{"compound": "TiNbCN", "space_group": "P4/mmm", "method": "DFT (PBEsol)", "lattice constant a [Å]": 3.074, "lattice constant c [Å]": 4.326, "density [g/cm³]": 6.773, "mean distance to the nearest neighbour [Å]": 2.163, "shortest distance between two atoms [Å]": 2.163}
{"compound": "HfCl4", "space_group": "P2/c", "experimental value": "formation enthalpy -991.9 kJ/mol (298 K)", "method": "optB88-vdW", "formation energy [eV/atom]": -2.1}
{"compound": "α-MgSO4", "system": "neutral Mg-on-S antisite, 36 atoms/cell", "method": "MS2", "remark": "doubtful: the run may have ended in a false, metastable or unconverged electronic or spin state", "net spin moment of the cell [μB]": 4, "largest spin moment on one atom [μB]": 0.738}
{"compound": "cubic perovskite RbCaF3", "experimental value": "shear modulus 27.28 GPa (perovskite, 298 K, Hill average of measured single-crystal constants, ultrasonic pulse)", "method": "DFT (PBE)", "shear modulus (Hill average) [GPa]": 26.25, "Young's modulus (Hill average) [GPa]": 66.46, "elastic constant C11 [GPa]": 99.89, "elastic constant C12 [GPa]": 21.05, "elastic constant C44 [GPa]": 19.88, "highest zone-centre vibration of the computed cell [cm⁻¹]": 446.0}
{"compound": "Ca2NI", "space_group": "R-3m", "system": "neutral Ca vacancy, 28-atom cell", "method": "DFT (PBEsol)", "remark": "doubtful", "largest spin moment on one atom [μB]": 0.182}
{"compound": "SnIn2Au2Sb", "space_group": "Pmm2", "system": "Pb incorporated on the In sublattice (site 1 of 4), substituted fraction x = 1/8", "method": "DFT (PBEsol)", "density of states within about 0.4 eV of the Fermi level [states/eV per atom]": 0.413}
{"compound": "thortveitite-type Sc2Si2O7", "system": "Al incorporated on the Si sublattice, substituted fraction x = 1/6", "method": "DFT (PBE)", "substitution energy [eV]": 2.2}
{"compound": "Al3Ga4BN4As4", "space_group": "P3m1", "system": "Sb incorporated on the As sublattice (next to 3 Al and 1 Ga), substituted fraction x = 1/8", "method": "revPBE", "remark": "doubtful: it includes the strain energy of another functional's geometry", "substitution energy [eV]": 1.7}
{"compound": "Ga5InP6", "space_group": "Cm", "system": "neutral missing P atom (site 4 of 4), 36 atoms/cell", "method": "DFT (PBEsol)", "calculated widest gap near the Fermi level [eV]": 0.575, "calculated gap between filled and empty levels [eV]": 0.000}
{"compound": "CdBeSSe (11-20) surface", "space_group": "R3m", "system": "d_slab = 3.9 Å", "method": "DFT (PBEsol)", "surface energy [J/m2]": 0.3}
{"compound": "WNbS4", "system": "freestanding sheet", "method": "DFT (PBEsol)", "density of states within about 0.4 eV of the Fermi level [states/eV per atom]": 0.438}
{"compound": "Pb", "system": "(0001) film, about 12 Å thick, with Na for the outermost Pb", "method": "DFT (PBE)", "mean distance to the nearest neighbour [Å]": 3.467, "height between the outermost atoms [Å]": 8.442, "distance from a replaced site to the nearest atom of the rest of the film [Å]": 3.497}
{"compound": "alpha-KHF2", "space_group": "I4/mcm", "experimental value": "formation enthalpy -221.72 kcal/mol, or -2.4037 eV/atom (α, 298 K)", "method": "PET-MAD-S 1.6 (machine-learned potential)", "formation energy [eV/atom]": -2.4}
{"compound": "Ni3PtSi4", "space_group": "Pm", "system": "neutral Pt-on-Ni antisite (site 3 of 3), 32-atom cell, from the pure elements", "method": "DFT (r2SCAN)", "formation energy [eV]": -0.4}
{"compound": "Ti", "space_group": "Fm-3m", "experimental value": "Ti (P63/mmc): band gap 0 eV (a metal, no gap)", "method": "optB88-vdW", "calculated band gap [eV]": 0.0}
{"compound": "In2AuCu2Ag3", "space_group": "Pmm2", "method": "optB88-vdW", "calculated band gap [eV]": 0.0}
{"compound": "HfSn3O8", "space_group": "Pmmm", "system": "N substituting for O (site 3 of 4), 1 in 16", "method": "revPBE", "net spin moment of the cell [μB]": 1, "largest spin moment on one atom [μB]": 0.760}
{"compound": "TiHfSe4", "space_group": "P-3m1", "method": "r²SCAN+D3(BJ)", "lattice constant a [Å]": 3.653, "lattice constant c [Å]": 12.20}
{"compound": "TiO2 (11-20) surface", "space_group": "P6_222", "system": "d_slab = 9.5 Å", "experimental value": "TiO2 (rutile, P42/mnm): electron affinity 3.9 eV (approximate)", "method": "DFT (PBE)", "electron affinity [eV]": 4.3}
{"compound": "Nb3CN2", "space_group": "C2/m", "method": "DFT (PBEsol)", "formation energy [eV/atom]": -1.0}
{"compound": "tetragonal WO3", "space_group": "P4/ncc", "experimental value": "a = 5.288, c = 7.863 Å (diffraction)", "method": "DFT (r2SCAN)", "lattice constant a [Å]": 5.244}
{"compound": "MgTe (10-10) surface", "space_group": "P6_422", "system": "d_slab = 10.3 Å", "experimental value": "bulk MgTe (F-43m): band gap 3.5 eV (quoted in the Experimental column of Table 1)", "method": "DFT (r2SCAN)", "calculated smallest direct gap [eV]": 2.400}
{"compound": "2H-WS2", "space_group": "P63/mmc", "system": "sheet, 1 layer", "method": "DFT (r2SCAN)", "mean electron effective mass [m_e]": 0.32}
{"compound": "PbSi5Ge6", "space_group": "P3m1", "system": "Ga substituting for Si (site 3 of 5), 20% Ga", "method": "DFT (PBEsol)", "density of states within about 0.4 eV of the Fermi level [states/eV per atom]": 0.167}
{"compound": "Hf3Mg2O8", "space_group": "P6_3mc", "system": "Cu incorporated on the Mg sublattice (4-fold site), substituted fraction x = 1/4", "method": "DFT (PBEsol)", "calculated widest gap near the Fermi level [eV]": 3.576, "calculated gap between filled and empty levels [eV]": 0.000}
{"compound": "KHgAs", "space_group": "P63/mmc", "experimental value": "a = 4.506, c = 9.976 Å (diffraction)", "method": "DFT (r2SCAN)", "lattice constant a [Å]": 4.559, "lattice constant c [Å]": 9.954, "density [g/cm³]": 5.830, "mean distance to the nearest neighbour [Å]": 2.962, "shortest distance between two atoms [Å]": 2.632}
{"compound": "antiperovskite InY3C", "system": "neutral Y-on-In antisite, 35 atoms/cell", "method": "DFT (PBEsol)", "remark": "doubtful: the moment doesn't fit the electron count, so bands are partly filled on this k-mesh", "net spin moment of the cell [μB]": 4.505, "largest spin moment on one atom [μB]": 0.428}
{"compound": "ZnCdSSe (010) surface", "space_group": "Pmc2_1", "system": "d_slab = 14.1 Å", "method": "PET-MAD-S 1.6+D3(BJ) (machine-learned potential)", "surface energy [J/m2]": 0.6}
{"compound": "HfZrO4", "space_group": "P21", "system": "(100) surface, 5.1 Å film", "method": "WC", "remark": "doubtful: it includes the strain energy of another functional's geometry", "surface energy [J/m2]": 1.6}
{"compound": "CuNi2Co (110) surface", "space_group": "Pmm2", "system": "d_slab = 8.0 Å", "method": "DFT (PBEsol)", "work function [eV]": 5.1}
{"compound": "Sr3BaTe4", "space_group": "Pm-3m", "method": "DFT (PBEsol)", "density [g/cm³]": 5.015, "mean distance to the nearest neighbour [Å]": 3.353, "lattice constant a [Å]": 6.706, "mean distance from Ba to its 6 nearest neighbours [Å]": 3.353, "mean distance from Sr to its 6 nearest neighbours [Å]": 3.353}
{"compound": "NiCoFe2 (110) surface", "space_group": "P4/mmm", "system": "d_slab = 7.2 Å", "method": "DFT (PBE)", "surface energy [J/m2]": 2.3}